{"compound": "Na2SO4 (V)", "system": "(001)-oriented surface, 15.6 Å film", "method": "MACE-MPA-0 (machine-learned potential)", "specific surface energy [J m⁻²]": 0.3}
{"compound": "monoclinic W3Ge2Si4", "space_group": "C2/m", "method": "PET-MAD-S 1.6 (machine-learned potential)", "E_form [eV per atom]": -0.1}
{"compound": "trigonal ordered Mg0.25Zn0.75O(11-20) surface", "space_group": "P3m1", "system": "6.5 Å film", "method": "PBEsol", "ionization potential [eV]": 5.9}
{"compound": "rock-salt SnP", "space_group": "Fm-3m", "method": "revPBE", "density of states within about 0.4 eV of the Fermi energy [states/eV per atom]": 0.331}
{"compound": "monoclinic Si8C7Ge", "space_group": "Pm", "method": "PBE", "density of states within about 0.4 eV of the Fermi energy [states/eV per atom]": 0.083}
{"compound": "β-Ge3N4", "space_group": "P63/m", "system": "(0001) surface, 6.2 Å film", "method": "HSE06@PBE", "calculated band gap [eV]": 2.1}
{"compound": "monoclinic Sn6As3I2Cl", "space_group": "C2/m", "system": "neutral I-on-As antisite (site 2 of 2), 36-atom cell, from the pure elements", "method": "r2SCAN", "remark": "doubtful: it includes the strain energy of another functional's geometry", "E_form [eV]": 0.6}
{"compound": "cubic Y3TlZnP4", "space_group": "P-43m", "system": "Pb substituting for Tl, 1 in 4", "method": "PBE", "remark": "doubtful: the moment doesn't fit the electron count, so bands are partly filled on this k-mesh", "total magnetization of the cell [Bohr magnetons]": 0.769, "largest on-site spin moment [Bohr magnetons]": 0.044}
{"compound": "trigonal ordered HfS0.5SeTe0.5", "space_group": "P3m1", "method": "rVV10", "remark": "doubtful", "density of states within about 0.4 eV of the Fermi energy [states/eV per atom]": 0.156}
{"compound": "monoclinic HfO2(010) surface", "space_group": "P21/c", "system": "7.7 Å film", "method": "PBEsol", "conduction band minimum below the vacuum level [eV]": 1.8, "observed": "HfO2 (phase not stated): electron affinity = 2.5 eV"}
{"compound": "tetragonal YScN2(110) surface", "space_group": "P4/mmm", "system": "7.0 Å film", "method": "PBE", "conduction band minimum below the vacuum level [eV]": 3.0}
{"compound": "hexagonal InAu2Bi(11-20) surface", "space_group": "P-6m2", "system": "6.6 Å film", "method": "PBEsol", "remark": "doubtful", "density of states within about 0.2 eV of the Fermi energy [states/eV per atom]": 0.557}
{"compound": "zinc-blende SiC(110) surface", "system": "4.6 Å film, hydrogen-capped", "method": "HSE06", "ionization potential [eV]": 5.9}
{"compound": "tetragonal ordered Hf0.5Zr0.5O2(110) surface", "space_group": "I41/a", "system": "5.4 Å film", "method": "HSE06@PBE", "conduction band minimum below the vacuum level [eV]": 1.9}
{"compound": "monoclinic ordered CaBr0.5Cl1.5", "space_group": "Pm", "method": "PBEsol", "average high-frequency dielectric constant": 3.000, "long-wavelength refractive index n∞ averaged over polarisation directions": 1.732}
{"compound": "Sc2InN3", "space_group": "P-3m1", "system": "(10-10) surface, 8.4 Å film", "method": "HSE06", "calculated minimum direct energy gap [eV]": 0.865}
{"compound": "hexagonal PdNiSi", "space_group": "P-62m", "method": "PBEsol", "E_form [eV per atom]": -0.7}
{"compound": "orthorhombic Cu5AuSn2", "space_group": "Amm2", "system": "neutral Au vacancy, 32-atom cell, from the pure elements", "method": "PBE", "E_form [eV]": 0.4}
{"compound": "trigonal W2Mo(10-10) surface", "space_group": "P-3m1", "system": "3.8 Å film", "method": "PBE", "remark": "doubtful: it includes the strain energy of another functional's geometry", "specific surface energy [J m⁻²]": 3.5}
{"compound": "rhombohedral Ga7P4As3", "space_group": "R3", "system": "In substituting for Ga (site 1 of 3), 1 in 14", "method": "PBEsol", "unit-cell parameter a [Å]": 10.40, "c [Å]": 9.630, "average of the 4 shortest interatomic distances from the doping site [Å]": 2.548, "volumetric strain based on volume per atom [%]": 1.661}
{"compound": "orthorhombic ordered In0.5Al0.5Sb0.5As0.5", "space_group": "Pmm2", "method": "PBE", "average volume per atom [Å³/atom]": 30}
{"compound": "rhombohedral ScAlSb2", "space_group": "R3m", "method": "SCAN", "harmonic average of the effective mass of holes over crystal directions [m0]": 0.367}
{"compound": "rutile GeO2(001) surface", "system": "11.6 Å film", "method": "HSE06@PBE", "calculated band gap [eV]": 2.4, "observed": "bulk GeO2 (rutile, P42/mnm): band gap = 4.68 eV (10 K, optical absorption)"}
{"compound": "monoclinic ordered Ga1.5Al1.5Sb1.5As0.5Bi", "space_group": "Cm", "method": "r2SCAN+D3(BJ)", "calculated band gap [eV]": 0.3}